[DFT (r2SCAN)] cesium ferrate (Pnma): average volume per atom = 21.0 Å³ per atom
[r2SCAN+rVV10] MgH2Se2O8 (P2_1/c): average volume per atom = 11.9 Å³ per atom [experiment: volume 12.22 Å³/atom (diffraction)]
[DFT (r2SCAN)] SrPr2O4 (Pnma): average volume per atom = 16.2 Å³ per atom [experiment: SrPr2O4 (Pna21): volume 15.86 Å³/atom (diffraction)]
[r2SCAN+rVV10] Na2CaSi4 (R-3m): average volume per atom = 24.2 Å³ per atom
[HSEsol] Mg8Hg16Cd7ZnS32 (I-42m): average volume per atom = 24.0 Å³ per atom
[hybrid DFT (HSE06)] ZnAlAsSe (Pmn2_1): average volume per atom = 23.0 Å³ per atom
[DFT (r2SCAN)] Zn2Ta2O7 (P-1): average volume per atom = 12.5 Å³ per atom
[DFT (r2SCAN)] Y3GaTe2 (C2/m): average volume per atom = 28.6 Å³ per atom
[HSE06+D3] Pb9TiO11 (P4): average volume per atom = 17.6 Å³ per atom
[DFT (r2SCAN)] Rh2NbAl (P4/mmm): average volume per atom = 14.4 Å³ per atom
[DFT (r2SCAN)] Ca2InSn (Amm2): average volume per atom = 30.8 Å³ per atom
[r2SCAN+D4] Mo7CS16 (Cm): average volume per atom = 18.1 Å³ per atom
[r2SCANh] ordered Sc0.25Al0.75N (Amm2): average volume per atom = 11.3 Å³ per atom
[DFT (r2SCAN)] Ti3Nb2Mo (P2_1/m): average volume per atom = 17.0 Å³ per atom
[DFT (r2SCAN)] TmMoO4 (C2/c): average volume per atom = 11.7 Å³ per atom
[DFT (r2SCAN)] Th2Zr3Ge4 (P2_1/c): average volume per atom = 22.0 Å³ per atom
[r2SCAN+rVV10] Ba2Mg2Al15 (R-3m): average volume per atom = 19.9 Å³ per atom
[DFT (r2SCAN)] Ti3V2Ge3 (P6_3/mcm): average volume per atom = 15.1 Å³ per atom
[DFT (r2SCAN)] SmCu6In6 (Immm): average volume per atom = 17.6 Å³ per atom
[DFT (r2SCAN)] HfMn3 (P3m1): average volume per atom = 15.6 Å³ per atom
[DFT (r2SCAN)] Y4Ga2O9 (P2_1/c): average volume per atom = 14.0 Å³ per atom
[r2SCAN+U] Cr(SO4)F (C2/c): average volume per atom = 11.4 Å³ per atom
[r2SCAN+rVV10] USnTe4 (P2/m): average volume per atom = 35.0 Å³ per atom
[HSE06+D3] Sm2O2Te (I4/mmm): average volume per atom = 19.5 Å³ per atom [experiment: volume 20.23 Å³/atom (diffraction)]